r²SCAN+rVV10 run on Ga₂Co₃Ge (space group Cmmm, No. 65) finished: average volume per atom = 11.6 A^3/atom
r2SCAN run on Al₃PdIr₂Ti₃ (space group P6̄2m, No. 189) finished: average volume per atom = 15.3 A^3/atom
r2SCAN run on Mn₂Fr₂BrCl₅ (space group Amm2, No. 38), +1.6% uniaxial strain along [100] (remark: not the ground state) finished: average volume per atom = 31.1 A^3/atom
HSE06 run on fluorite-type Sn₂Pt (space group Fm3̄m, No. 225), -2.4% biaxial strain in the (110) plane finished: average volume per atom = 22.1 A^3/atom; vs lab value: unstrained Sn2Pt (Fm-3m): volume 22.25 Å³/atom (diffraction)
HSE06 run on NbTaGe (space group Fmmm, No. 69), +1% uniaxial strain along [001] finished: average volume per atom = 16.9 A^3/atom
r2SCAN run on CuPt-ordered InAlP2 (space group R3m), at 4 GPa finished: average volume per atom = 21.9 A^3/atom
HSE12s run on Si₂S₃O (space group C2, No. 5) finished: average volume per atom = 20.7 A^3/atom
AM05 run on SrPd (space group Cmcm) finished: average volume per atom = 26.6 A^3/atom